Computed values

| Compound | Space group | System | lab value | Theory | Result |
|---|---|---|---|---|---|
| orthorhombic Bi2GeO5 | Cmc2_1, orthorhombic | - | a = 15.667, b = 5.493, c = 5.376 Å (diffraction, on the paper's own axes) | DFT (r2SCAN) | unit-cell parameter a 15.73 Å; unit-cell edge length b 5.521 Å; c 5.400 Å; theoretical density 8.079 g/cc; mean NN distance 1.962 Å; average distance from Bi to its 6 nearest neighbors 2.380 Å |
| trigonal Nb2C | P-3m1, trigonal | Cu_{Nb} center, site fraction 1/18 | - | DFT (r2SCAN) | unit-cell parameter a 3.124 Å; c 4.953 Å; ⟨d⟩ from the doped site to its 3 NNs 2.258 Å; ΔV_atom/V_atom -1.098 % |
| cubic PdSe2 | Pa-3, cubic | Cd_{Pd} center, site fraction 1/8 | - | DFT (r2SCAN) | unit-cell parameter a 6.296 Å; ⟨d⟩ from the doped site to its 6 NNs 2.806 Å; ΔV_atom/V_atom 2.881 % |
| monoclinic BiCa2F | P2_1/c, monoclinic | - | - | hybrid DFT (HSE06) | unit-cell parameter a 9.049 Å; unit-cell edge length b 6.697 Å; c 7.159 Å; theoretical density 4.819 g/cc; mean NN distance 2.521 Å; angle between the a and c axes of the conventional cell 101.8 ° |
| Ti2InN | R-3m | Al substituting for In, 1 in 7 | - | DFT (r2SCAN) | unit-cell parameter a 3.052 Å; c 21.09 Å; ⟨d⟩ from the doped site to its 12 NNs 2.981 Å; ΔV_atom/V_atom -1.251 % |
| tetragonal PdPt14Ru | P4/mmm, tetragonal | - | - | DFT (r2SCAN) | unit-cell parameter a 5.546 Å; c 7.874 Å |
| SrIrZn2 | R3m | - | - | DFT (r2SCAN) | unit-cell parameter a 4.359 Å; c 16.10 Å |
| MgScPt | P-62m | - | - | DFT (r2SCAN) | unit-cell parameter a 7.060 Å; c 3.938 Å; theoretical density 7.748 g/cc; mean NN distance 2.735 Å; minimum atomic pair distance r_min 2.651 Å |
| rhombohedral Al5In2P3Sb4 | R3m, rhombohedral | S_{P} center (next to 1 Al and 3 In), 16.7% S-doped | - | DFT (r2SCAN) | unit-cell parameter a 4.264 Å; c 72.65 Å; ⟨d⟩ from the doped site to its 4 NNs 2.542 Å; ΔV_atom/V_atom 0.865 % |
| D022 Al3V | I4/mmm, tetragonal | Sb_{Al} center (site 2 of 2), site fraction 1/27 | - | DFT (PBEsol) | unit-cell parameter a 3.764 Å; c 8.254 Å; ⟨d⟩ from the doped site to its 12 NNs 2.806 Å; ΔV_atom/V_atom 1.458 % |
| cubic Mo3V | Fm-3m, cubic | - | - | DFT (r2SCAN) | unit-cell parameter a 6.213 Å; theoretical density 9.383 g/cc; mean NN distance 2.690 Å; minimum atomic pair distance r_min 2.690 Å |
| monoclinic Sb2AsS2 | C2/m, monoclinic | - | - | r2SCAN+D3(BJ) | unit-cell parameter a 10.85 Å; unit-cell edge length b 3.944 Å; c 12.50 Å |